Calculated properties

According to DFT (r2SCAN), Ni in Fm-3m has a volume per atom of 11 Å³ per atom. Experiment gives Ni (Fm-3m) a volume of 10.94 Å³/atom (diffraction).
At the DFT (PBEsol) level, hexagonal Mn-Co compound MnCo in No. 187 shows a volume per atom of 10 Å³ per atom.
At the DFT (LDA) level, trigonal In₃P₂Sb in No. 156 shows a volume per atom of 28 Å³ per atom.
At the non-SCC DFTB (tight binding) level, α-cristobalite silica in No. 92 (+1% uniaxial deformation along [110]) shows a volume per atom of 14 Å³ per atom. In experiments on unstrained SiO2 (P41212), the volume is 14.27 Å³/atom (296 K, diffraction).
At the DFT (PBEsol) level, rhombohedral germanium telluride shows a volume per atom of 26 Å³ per atom. When GeTe (Fm-3m) is measured, the volume is 26.81 Å³/atom (diffraction).
According to DFT (PBE), Pb2ZrNbO6 in I4mm has a volume per atom of 14 Å³ per atom.
According to DFT (PBE), cubic Ga₃BIn in No. 221 has a volume per atom of 18 Å³ per atom.
According to DFT (PBEsol), GaSc2N3 in P3m1 has a volume per atom of 13 Å³ per atom.
At the PET-MAD-S 1.6+D3(BJ) (machine-learned potential) level, monoclinic ScAl₂BN₄ in No. 8 (pressure: 6 GPa) shows a volume per atom of 9 Å³ per atom.
According to DFT (r2SCAN), α-cesium lead bromide has a volume per atom of 42 Å³ per atom. When it is measured, the volume is 40.45 Å³/atom (diffraction).
At the MACE-MPA-0 (machine-learned potential) level, rhombohedral ordered ScGa₀.₅Al₀.₅O₃ in No. 146 ((0001) plane strained biaxially by -1.5%) shows a volume per atom of 10 Å³ per atom.
According to DFT (PBE), rock-salt LaP in Fm-3m (-1.5% biaxial strain in the (001) plane) has a volume per atom of 27 Å³ per atom. In experiments on unstrained LaP (Fm-3m), the volume is 27.34 Å³/atom (diffraction).
At the PET-OMAD-S (machine-learned potential) level, tetragonal ordered Sc₀.₇₅In₀.₁₂₅Al₀.₁₂₅N in No. 111 shows a volume per atom of 14 Å³ per atom.
At the DFT (PBEsol) level, cubic titanium arsenide in No. 225 shows a volume per atom of 17 Å³ per atom.
According to MACE-MPA-0 (machine-learned potential), rhombohedral ordered PbS₀.₅Se₀.₅ in No. 166 (pressure: 1 GPa) has a volume per atom of 28 Å³ per atom.
At the DFT (LDA) level, orthorhombic Hg₂MgSTe₂ in No. 44 (+2% uniaxial deformation along [100]) shows a volume per atom of 29 Å³ per atom.
According to PET-OMat-S (machine-learned potential), orthorhombic In₂PbP₂ (indium lead phosphide) in No. 63 (-1.6% uniaxial deformation along [100]) has a volume per atom of 26 Å³ per atom.
According to DFT (PBEsol), Sc5Al3N8 in R-3m (-4.5% uniaxial strain along [1-100]) has a volume per atom of 10 Å³ per atom.
According to SevenNet-0 (machine-learned potential), Pb2HfTaO6 in P4/mmm has a volume per atom of 14 Å³ per atom.
At the DFT (r2SCAN) level, InMo in Pm-3m shows a volume per atom of 18 Å³ per atom.
At the PBE+U level, orthorhombic Eu-Pt-Sn compound EuPt₂Sn₃ in No. 63 shows a volume per atom of 23 Å³ per atom.
At the DFT (PBEsol) level, orthorhombic B₄N₃P in No. 25 (+3.6% uniaxial deformation along [010]) shows a volume per atom of 7 Å³ per atom.
At the MACE-MPA-0 (machine-learned potential) level, gallium antimonide-I shows a volume per atom of 30 Å³ per atom.
According to DFT (PBE), tetragonal W-Ru compound WRu in No. 123 has a volume per atom of 15 Å³ per atom.